First-principles data

At the revPBE level, LiF (space group Fm-3m) shows a longitudinal wave velocity vl of 6.78 km/s, a shear sound velocity of 4.04 km/s and a Debye temperature TD of 632 K. Measurements on it find a longitudinal speed of sound of 7.323 km/s (isotropic speed), a transverse speed of sound of 4.31 km/s and a Debye temperature of 732 K (measured at about half the Debye temperature).